Q: What does optB88-vdW give for HfSSe [P3m1, No. 156]?
A: The calculated smallest direct gap is 1.560 eV.

Q: What does PW91 give for CdHg4Te5 [I-4m2]?
A: The volume is 36.6 Å³ per atom.

Q: What does DFT (LDA) give for TaMo3N4 [P2/m, No. 10]?
A: The volume is 9.8 Å³ per atom.

Task: estimate the PBE+D3(BJ) result for NbMoS2Se2 [P3m1, No. 156].
Answer: formation energy -0.92 eV per atom

Task: estimate the revPBE result for L12-ordered Fe3Pt.
Answer: elastic constant C12 174.8 GPa, elastic constant C44 52.18 GPa, largest spin moment on one atom 2.740 μB, Poisson's ratio (Hill average) 0.446, longitudinal speed of sound in a polycrystal 4.251 km/s and transverse speed of sound in a polycrystal 1.332 km/s
In experiments on it, the ordered moment is 2.7 μB (Cu3Au type, for Fe, 4.2 K, atomically ordered).

Task: estimate the PET-OMAD-S+D3(BJ) (machine-learned potential) result for Li2NbBiO6 [R3, No. 146].
Answer: shear modulus (Hill average) 50.97 GPa, Young's modulus (Hill average) 125.7 GPa, elastic constant C11 189.6 GPa, elastic constant C12 79.52 GPa, elastic constant C13 10.60 GPa and elastic constant C33 147.9 GPa

Task: estimate the MS2 result for LuYAl2O6 [R32] (at 6 GPa).
Answer: mean electron effective mass 1.07 electron masses

Q: What does DFT-r2SCAN give for Cd2SeTe [P-6m2, No. 187] (at 4.5 GPa)?
A: The density of states within about 0.2 eV of the Fermi level is 0.098 states/eV per atom.

Task: estimate the HSE06+D3(BJ) result for Cs4RhPtF12 [P-3m1].
Answer: calculated band gap 2.39 eV

Task: estimate the DFT (LDA) result for TaSi [Pnma, No. 62].
Answer: density of states within about 0.2 eV of the Fermi level 0.540 states/eV per atom

Task: estimate the PET-OMAD-S+D3(BJ) (machine-learned potential) result for GaP (gallium(III) phosphide).
Answer: volume 19.5 Å³ per atom
Experiment gives it a volume of 20.24 Å³/atom (diffraction).

Q: What does DFT-PBEsol give for In2AlN2Sb [P3m1] (remark: doubtful: the cell is unstable against strain in DFT)?
A: The elastic constant C11 is 154.2 GPa, the elastic constant C12 is 81.89 GPa, the elastic constant C13 is 21.29 GPa, the elastic constant C33 is 82.20 GPa and the elastic constant C44 is -49.12 GPa.